formula; space group; system; method; remark; result; experiment
Tl3SbS3; R3m; +2.25% uniaxial strain along [11-20], other dimensions held; r²SCAN; -; static dielectric constant ε0 20.1; -
rock-salt HgTe; No. 225; relaxed from the rocksalt structure; PBEsol; -; volume 27.1 Å^3/atom; HgTe (F-43m): volume = 33.70 Å³/atom (diffraction)
LaScB2Te6; R-3; -; MACE-MPA-0 (machine-learned potential); doubtful: it relaxed to a cell whose proportions differ from the given one's by over 8%; lowest q = 0 optical phonon frequency ν_opt (minus sign if imaginary) 16.16 cm-1; -
Sr2BN2Br; R-3m; -; PBE; -; calculated VBM–CBM gap 2.46 eV; -